First-principles data

At the PBEsol level, ordered Hg₀.₅Zn₀.₅S in No. 156 shows a mean atomic volume of 22 Å^3/atom.
According to PBE, ZnHgSTe in No. 160 has a mean atomic volume of 28 Å^3/atom.
According to SevenNet-l3i5 (machine-learned potential), ZrTaCN in No. 123 (+1.6% strain along [001], no Poisson relaxation) has a strain energy of 4.521 meV per atom and a uniaxial stress (tension positive) of 7.468 GPa.
At the PBE level, PtNiGeSi in No. 31 (constrained to the PtPdGeSi lattice) shows a density of states within about 0.2 eV of the Fermi energy of 0.330 states/eV per atom.
According to LDA, PtSb₂ in No. 164 has a density of states within about 0.4 eV of the Fermi energy of 0.482 states/eV per atom.
According to PBEsol+D3, WZ GaAs (+2% equibiaxial strain in (10-10)) has a mean atomic volume of 23 Å^3/atom. Measurements on unstrained GaAs (F-43m) find a volume of 22.59 Å³/atom (diffraction).
At the PBE0@PBE level, LaAlO3 in I4/mcm (+1% uniaxial strain along [001]) shows a computed Eg^dir of 5.953 eV. Measurements on unstrained LaAlO3 (perovskite, R-3c) find a band gap of 5.6 eV.
At the PBE level, cubic ZrN (+3% uniaxial strain parallel to [111]) shows a density of states within about 0.2 eV of the Fermi energy of 0.340 states/eV per atom, a ⟨vF⟩ of 9.662 10⁵ m/s, a strain energy of 10.28 meV per atom and a uniaxial stress (tension positive) of 9.190 GPa.
According to LDA+U, K₂AgFeF₆ in No. 225 (remark: not the ground state) has a mean atomic volume of 15 Å^3/atom.
At the r2SCAN level, Mg₂ZrO₄ in No. 227 (remark: without LO-TO splitting) shows a highest-frequency Γ mode without LO–TO splitting of 774 cm⁻¹.
According to r2SCAN, KAuS in No. 63 (-1.6% uniaxial strain parallel to [001]) has a conduction-band effective mass of 0.47 m_e.
At the PBE level, CoNi₂Cu₂ in No. 160 (-0.5% equibiaxial strain in (0001)) shows an a of 2.495 angstrom, a c-axis lattice parameter of 31.17 angstrom, a mass per unit volume of 8.993 g/cm^3, a mean NN distance of 2.480 angstrom, a smallest first-neighbour distance of nickel of 2.458 angstrom and a longest Ni–neighbour distance in the first coordination sphere of 2.535 angstrom.
According to PBEsol, Sc3In2N5 in I4/mmm (+1.5% biaxial strain in the (110) plane) (remark: doubtful: the gap is so narrow that the bands may be inverted) has a conduction-band effective mass of 0.24 m_e.
According to PBE, TaSiC₂ in No. 156 (+1% equibiaxial strain in (0001)) has a strain component in the direction normal to (0001) of -0.559 %.
According to PBE, HgMn₂SSe₂ in No. 44 has a computed bandgap of 0.0 eV.
At the SevenNet-0+D3(BJ) (machine-learned potential) level, GeSi₂N₄ in No. 6 (-3% strain along [001], no Poisson relaxation) shows a strain energy of 11.23 meV per atom and a uniaxial stress (tension positive) of -10.93 GPa.